* dehydroxylated pyrophyllite (Al2Si4O11), +2.25% biaxial strain in the (001) plane, other dimensions held: HSE06+D3(BJ) calculated E_g (direct) 6.014 eV, strain energy 12.83 meV per atom, direction-averaged in-plane stress σ_ip (positive for tension) 7.385 GPa
* orthorhombic Sc2InAlN4 in Cmmm, -1% biaxial strain in the (100) plane: r2SCAN0 calculated E_g (direct) 3.019 eV
* tetragonal W5NbAl2 in P-4m2: GGA-PBEsol average volume per atom 15 Å3/atom
* cubic LiAg3HfSe4 in P-43m: LDA+U stiffness matrix element C44 12.39 GPa, ν (Hill average) 0.326, polycrystalline longitudinal sound velocity 3.101 km/s, polycrystalline transverse sound velocity 1.574 km/s, elastic Debye temperature θ_D 181.9 K
* tetragonal Ge in I4/mmm: GFN1-xTB (tight binding) average volume per atom 18 Å3/atom; vs experimental value: Ge (Fd-3m): volume 22.64 Å³/atom (298 K, diffraction)
* rhombohedral Ga4AlN2As3 in R3m, -0.5% biaxial strain in the (0001) plane: LDA calculated bandgap 0.0 eV
* trigonal SnVS3Se in P3m1: r2SCAN+rVV10 maximum spin magnetic moment on a single atom 1.319 μ_B
* orthorhombic ordered InTe0.5Se0.5 in Ima2: M05-2X (remark: doubtful) calculated bandgap 2.6 eV